Computed values

compound & space group & case & theory & remark & result & experimental value \\
\hline
ordered W$_{0.5}$Mo$_{0.5}$O$_3$ & P4cc, No. 103 & (001) biaxial strain, ε = -0.5% & DFT-PBE & - & energy difference ΔE with respect to the unstrained lattice 0.332 meV atom⁻¹; mean biaxial stress (tension positive) -0.778 GPa & - \\
HfRuN2 & P-6m2 & on the lattice of HfZrN2 & DFT-PBEsol & - & density of electronic states g(E) within roughly 0.2 eV on either side of the Fermi level 0.836 states/eV per atom & - \\
K$_2$NaCl$_3$ & I4/mmm, No. 139 & (001) biaxial strain, ε = -2% & DFT-PBE & - & directionally averaged hole effective mass (harmonic mean) 1.827 m_e; energy difference ΔE with respect to the unstrained lattice 4.805 meV atom⁻¹; mean biaxial stress (tension positive) -1.021 GPa & - \\
α-MgH$_2$ & - & - & DFT (LDA) & - & average volume per atom 10 A^3/atom & volume = 10.27 Å³/atom (diffraction) \\
Li2TaVO6 & R3 & on the lattice of Li2TaNbO6 & DFT-PBE & - & computed minimum vertical band gap 2.550 eV & - \\
InLiH$_2$F$_2$ & R3m, No. 160 & external pressure of 8 GPa & PET-OMat-S (machine-learned potential) & - & average volume per atom 10 A^3/atom & - \\
SnPtSe$_4$ & - & sheet, with the lattice vectors of SnPtS$_4$ & DFT-PBE & - & EA 4.6 eV & - \\
Li2SeO4 & Cmcm & - & DFT-PBEsol & - & bulk elastic modulus 54 GPa & - \\
ScGa2Al3N6 & Cm & - & DFT-PBE & - & directionally averaged hole effective mass (harmonic mean) 1.578 m_e & - \\
CsHgSe & Cmcm & on the lattice of CsAuSe & DFT-r2SCAN & - & computed energy gap 0.0 eV & - \\
Rb$_2$SnI$_6$ & Fm$\bar{3}$m, No. 225 & - & r2SCAN+rVV10 & - & computed energy gap 0.3 eV & - \\
ordered GaTe$_{0.5}$Se$_{0.5}$ & P$\bar{6}$m2, No. 187 & external pressure of 1 GPa & r2SCAN+D3(BJ) & - & lowest optical-branch frequency at the BZ center (negative for an imaginary mode) 22.88 cm-1 & - \\
Ga$_3$P$_3$H$_2$ & - & sheet & HSE06@PBE & - & computed minimum vertical band gap 2.247 eV & - \\
PbSi$_2$C$_3$ & P3m1, No. 156 & - & optB88-vdW & doubtful: it includes the strain energy of another functional's geometry & E$_{form}$ 0.5 eV per atom & - \\
InGa$_2$Al$_3$P$_6$ & Pm, No. 6 & - & HSE06@PBE & - & computed energy gap 2.2 eV & - \\
AlBSb$_2$ & - & sheet & PBE+D3 & - & average two-dimensional elastic modulus E$_{2D}$ 56.23 N/m & - \\
KLaZr$_2$O$_6$ & Pmm2, No. 25 & external pressure of 4 GPa & DFT-PBEsol & - & unit-cell edge length a 4.050 Å; unit-cell parameter b 8.231 Å; c-axis lattice parameter 4.074 Å; crystallographic density D$_x$ 5.581 g cm⁻³; average nearest-neighbor distance ⟨d$_{NN}$⟩ 2.166 Å; shortest K–neighbor distance in the first coordination shell 2.833 Å & - \\
cubic LaAlO3 & Pm-3m & -1.5% uniaxial strain along [110] & DFT-PBEsol & - & average volume per atom 11 A^3/atom & unstrained LaAlO3 (Pm-3m): volume = 11.11 Å³/atom (diffraction) \\
LaBiTi$_2$O$_6$ & R32, No. 155 & external pressure of 7.5 GPa & DFT-PBEsol & - & average volume per atom 12 A^3/atom & - \\
KMgSb & P4/nmm, No. 129 & - & DFT-PBE & - & unit-cell edge length a 4.840 Å; c-axis lattice parameter 8.348 Å; crystallographic density D$_x$ 3.145 g cm⁻³; average nearest-neighbor distance ⟨d$_{NN}$⟩ 3.177 Å & a = 4.812, c = 8.202 Å (diffraction) \\
K$_2$AuAs & Cmcm, No. 63 & (001) biaxial strain, ε = -2% & DFT-PBEsol & doubtful & directionally averaged hole effective mass (harmonic mean) 1.192 m_e & - \\
Mn2HgSeTe2 & P3m1 & - & SevenNet-0 (machine-learned potential) & not the ground state & isotropic shear modulus μ (Hill approximation) 9.99 GPa; polycrystalline Young's modulus (Hill) 27.86 GPa; elastic stiffness constant C$_{11}$ 59.03 GPa; elastic stiffness constant C$_{12}$ 35.61 GPa; elastic stiffness constant C$_{13}$ 34.45 GPa; elastic stiffness constant C$_{33}$ 70.73 GPa & - \\
PdPb$_2$ & I4/mcm, No. 140 & external pressure of 2 GPa & RPBE & - & computed energy gap 0.0 eV & PdPb2 (C16, I4/mcm) at ambient pressure: band gap = 0 eV (a metal, no gap) \\
ordered Mg$_{0.4}$Cd$_{0.6}$Te & R3m, No. 160 & uniaxial [0001] strain of -1% & DFT-r2SCAN & - & unit-cell edge length a 4.627 Å; c-axis lattice parameter 55.78 Å; crystallographic density D$_x$ 4.931 g cm⁻³; average nearest-neighbor distance ⟨d$_{NN}$⟩ 2.807 Å; shortest Cd–neighbor distance in the first coordination shell 2.828 Å; maximum first-shell Cd–neighbour separation r$_{max}$ 2.837 Å & - \\